Calculated properties

Compound, Space group, System, Method, Volume per atom [Å³/atom], measured
titanium zirconium vanadium silicide TiZrV2Si2, I4mm, -, r2SCAN meta-GGA, 15.4, -
zirconium hafnium niobium nitride ZrHfNbN3, P3m1, -2.25% biaxial strain in the (0001) plane, DFT (PBEsol), 11.0, -
F (fluorine), R-3m, at 4.5 GPa, rVV10, 11.1, -
SnGeSi4, P3m1, at 4 GPa, DFT (PBEsol), 21.6, -
intermetallic WMoIrCo, Pmmm, -, DFT (PBEsol), 13.7, -
intermetallic AuGaSn, F-43m, -, PET-OMAD-S (machine-learned potential), 21.8, -
scandium indium aluminum nitride Sc2InAlN4, Cmmm, -, r2SCAN meta-GGA, 11.0, -
B19 MoIr, Pmma, -2% biaxial strain in the (001) plane, DFT (PBEsol), 14.1, unstrained MoIr (Pmma): volume = 14.64 Å³/atom (diffraction)